Calculated properties

Li$_{4}$Au$_{2}$AlPb (R3m, No. 160) | PET-OMAD-S (machine-learned potential) | shear modulus (VRH average) 21.27 GPa | Young's modulus E in the Hill approximation 56.87 GPa | elastic modulus C$_{11}$ 106.8 GPa | elastic modulus C$_{12}$ 39.26 GPa | elastic modulus C$_{13}$ 32.92 GPa | elastic modulus C$_{33}$ 100.6 GPa
IrMoO$_{5}$ (Amm2, No. 38) | MACE-MPA-0 (machine-learned potential) | shear modulus (VRH average) 49.37 GPa | Young's modulus E in the Hill approximation 133.6 GPa | Hill-averaged Poisson ratio 0.353 | longitudinal acoustic velocity (polycrystalline average) 5.817 km s⁻¹ | speed of sound (shear waves, polycrystal) 2.775 km s⁻¹ | Debye temperature (elastic) 389.1 K
antifluorite magnesium silicide | DFT (LDA) | shear modulus (VRH average) 45.90 GPa | Young's modulus E in the Hill approximation 109.5 GPa | elastic modulus C$_{11}$ 122.4 GPa | elastic modulus C$_{12}$ 27.80 GPa | elastic modulus C$_{44}$ 44.98 GPa; vs expt.: shear modulus 47.6 GPa (Voigt average from measured stiffnesses), Young's modulus 110 GPa (resonant ultrasound), C11 121 GPa (single crystal, 298 K, adiabatic), C12 22 GPa, C44 46.4 GPa (single crystal, 298 K, adiabatic)
Ni$_{3}$Pd$_{3}$Sn$_{2}$ (Pmm2, No. 25) | MACE-MPA-0 (machine-learned potential) | shear modulus (VRH average) 42.13 GPa | Young's modulus E in the Hill approximation 115.4 GPa
HfZrSi4 (F222) | PET-OMat-S (machine-learned potential) | shear modulus (VRH average) 83.93 GPa | Young's modulus E in the Hill approximation 205.3 GPa
MgTiO$_{3}$ (magnesium titanate) (R$\bar{3}$, No. 148), constrained to the MgSiO$_{3}$ lattice | DFT (PBEsol) | shear modulus (VRH average) 104.0 GPa | Young's modulus E in the Hill approximation 280.8 GPa | elastic modulus C$_{11}$ 471.7 GPa | elastic modulus C$_{12}$ 298.7 GPa | elastic modulus C$_{13}$ 222.6 GPa
GaB$_{3}$As$_{3}$Sb (Pmm2, No. 25) | DFT (PBEsol) | shear modulus (VRH average) 81.63 GPa | Young's modulus E in the Hill approximation 195.4 GPa | Hill-averaged Poisson ratio 0.197 | calculated Vickers hardness (empirical relation) 12.33 GPa | longitudinal acoustic velocity (polycrystalline average) 6.241 km s⁻¹
beta-gallium selenide (P6$_{3}$/mmc, No. 194) | DFT (LDA) | shear modulus (VRH average) 18.55 GPa | Young's modulus E in the Hill approximation 46.68 GPa | energy per atom referenced to the P$\bar{6}$m2 structure 0.53 meV per atom
wurtzite GaSb (P63mc) | DFT (LDA) | shear modulus (VRH average) 33.51 GPa | Young's modulus E in the Hill approximation 83.78 GPa | elastic modulus C$_{11}$ 105.8 GPa | elastic modulus C$_{12}$ 36.28 GPa | elastic modulus C$_{13}$ 23.86 GPa | elastic modulus C$_{33}$ 123.0 GPa; vs expt.: GaSb (F-43m): shear modulus 34.2 GPa (isotropic average of measured elastic constants), Young's modulus 85 GPa (polycrystal, 298 K)
KAgSiF$_{6}$ (F$\bar{4}$3m, No. 216) | PET-MAD-S 1.6 (machine-learned potential) | shear modulus (VRH average) 11.67 GPa | Young's modulus E in the Hill approximation 32.52 GPa | elastic modulus C$_{11}$ 81.32 GPa | elastic modulus C$_{12}$ 35.42 GPa | elastic modulus C$_{44}$ 7.16 GPa | Hill-averaged Poisson ratio 0.393
wurtzite gallium phosphide | DFT (PBE) | shear modulus (VRH average) 50.77 GPa | Young's modulus E in the Hill approximation 124.7 GPa | total energy per atom referenced to the zinc-blende (B3) structure 9.14 meV per atom | Hill-averaged Poisson ratio 0.228 | calculated Vickers hardness (empirical relation) 7.667 GPa; vs expt.: GaP (F-43m): shear modulus 55.3 GPa (isotropic average of measured elastic constants), Young's modulus 140 GPa, Poisson's ratio 0.31 (single crystal); GaP (zincblende, F-43m): Vickers hardness 960 kgf/mm² (single crystal, microhardness, square-based pyramid)
W$_{2}$S$_{3}$Te (Imm2, No. 44) | MACE-MPA-0+D3(BJ) (machine-learned potential) | shear modulus (VRH average) 31.60 GPa | Young's modulus E in the Hill approximation 80.21 GPa | Hill-averaged Poisson ratio 0.269